Calculated properties

formula, symmetry, theory, average volume per atom [Å^3/atom], expt.
NiAl3Si2O10, Pnn2, r²SCAN, 10.8, -
alpha-PbO2-type GeO2, Pbcn, r²SCAN+rVV10, 9.1, GeO2 (P42/mnm): volume = 9.22 Å³/atom (diffraction)
KPd4Pt4Si8, P4, r²SCAN, 18.7, -
MgTi2CON, P4/nmm, r²SCAN, 9.7, -
SrW6O12, R-3, r²SCAN, 12.3, -
LaPd6Ga4, P-6m2, r²SCAN, 16.7, -
RhTaO4, Pca2_1, HSEsol, 10.8, -
Sc10C4O7, P-1, r²SCAN, 12.2, -